DFT results

[B3LYP] Cu16Al16SnTe15S16 (No. 1): V/N = 23.9 Å³/atom
[r2SCAN+rVV10] ScSiS3 (No. 148): V/N = 21.1 Å³/atom
[r2SCAN+rVV10] CdI2-type MgCl2: V/N = 22.0 Å³/atom [lab value: volume = 22.68 Å³/atom (diffraction)]
[DFT (r2SCAN)] Ti3Au2N2 (No. 166): V/N = 12.9 Å³/atom
[DFT (r2SCAN)] Be4ZrN4 (No. 63): V/N = 8.3 Å³/atom
[r2SCAN+rVV10] WSiO5 (C2/c): V/N = 12.2 Å³/atom
[DFT (r2SCAN)] SrBeBiH (No. 156): V/N = 20.2 Å³/atom
[DFT (r2SCAN)] Co2GaO6 (P42/mnm): V/N = 9.1 Å³/atom
[DFT (r2SCAN)] AuScO2 (No. 194): V/N = 13.8 Å³/atom
[DFT (r2SCAN)] WAs2O7 (No. 1): V/N = 14.3 Å³/atom
[DFT (r2SCAN)] SrCaLaBiO6 (No. 7): V/N = 14.9 Å³/atom
[DFT (r2SCAN)] Fe2MnSn (No. 63): V/N = 14.7 Å³/atom
[r2SCAN+rVV10] TaNi5BiSe (Cmmm): V/N = 15.7 Å³/atom
[DFT (r2SCAN)] InTaSe3 (Pnma): V/N = 26.5 Å³/atom
[DFT (r2SCAN)] LiTmZrSe4 (P4122): V/N = 25.8 Å³/atom
[DFT (r2SCAN)] ε-Cu3Sn (No. 63): V/N = 14.0 Å³/atom [lab value: volume = 14.27 Å³/atom (293 K, diffraction)]
[r2SCANh] Zn3Be9PoSe11 (No. 156): V/N = 19.1 Å³/atom
[DFT (r2SCAN)] K3BiO (No. 1): V/N = 33.6 Å³/atom
[DFT (r2SCAN)] Al3TaO7 (No. 2): V/N = 9.6 Å³/atom
[DFT (r2SCAN)] ZnSiAs2 (No. 21): V/N = 21.4 Å³/atom
[HSE06+D3] KMo2O4F5 (Pmn21): V/N = 14.4 Å³/atom
[DFT (r2SCAN)] Ta3NbO4(AsO4)4 (No. 4): V/N = 15.0 Å³/atom
[DFT (r2SCAN)] Ti2Os3Si (Cmcm): V/N = 13.9 Å³/atom
[HSE06+D3] Rb3Li2SiAs3 (No. 12): V/N = 24.3 Å³/atom
[DFT (r2SCAN)] CuTi36N24 (Pmmm), no spin: V/N = 11.3 Å³/atom
[r2SCAN+rVV10] (NH4)3CsSn4Cl12 (No. 1): V/N = 20.4 Å³/atom
[DFT (r2SCAN)] CsInO2 (No. 122): V/N = 21.0 Å³/atom
[r2SCAN+U] FeCrWO6 (P42nm): V/N = 10.6 Å³/atom
[r2SCAN+rVV10] Zn2AsI (No. 33): V/N = 26.8 Å³/atom
[DFT (r2SCAN)] tetragonal TlInSe2 (I4/mcm): V/N = 28.9 Å³/atom [lab value: volume = 27.90 Å³/atom (diffraction)]
[DFT (r2SCAN)] Ag14As (No. 12): V/N = 17.4 Å³/atom
[DFT (r2SCAN)] NaBC (P-6m2): V/N = 9.5 Å³/atom